Simulation summary

* pyrite-type PbO2, Bi_Pb, 1 out of 16: PET-OMat-S+D3(BJ) (machine-learned potential) substitution energy E_sub -0.7 eV
* Cs8AgAu3Bi4 (C2/m): PBEsol computed energy band gap 0.9 eV
* Si (Ia-3), Ru_Si, 1 out of 64: HISS (remark: doubtful: the k-mesh, or the interpolation on it, may be too coarse) computed largest energy gap near the Fermi level 0.456 eV, computed energy of the lowest unoccupied state relative to the highest occupied state 0.456 eV; vs measured: undoped Si (Ia-3): band gap = 0.03 eV (far-infrared transmission)
* InGa5P4As2 (C222), neutral Ga interstitial, 24-atom cell, from the pure elements: HSE06 (remark: doubtful: it includes the strain energy of another functional's geometry) energy of formation 4.0 eV
* Ba2SrAlO (P4/mmm): HSE06 DOS within ~0.4 eV of E_F 0.511 states/eV per atom, G_VRH 22.28 GPa, aggregate Young's modulus Y (VRH) 55.22 GPa, elastic tensor component C11 56.68 GPa, elastic tensor component C12 13.41 GPa, elastic tensor component C13 29.54 GPa
* Mg5La6Ag (Cmmm): BEEF-vdW computed energy band gap 0.0 eV
* RbGeFBr2 (P21/m), In_Ge, 1 out of 6: MACE-MPA-0 (machine-learned potential) substitution energy E_sub 0.3 eV
* PrCo2B2 (I4/mmm), (101) face, 9.9 Å thin film: PBEsol (remark: doubtful: the run may have ended in a false, metastable or unconverged electronic or spin state) surface formation energy 2.7 J/m^2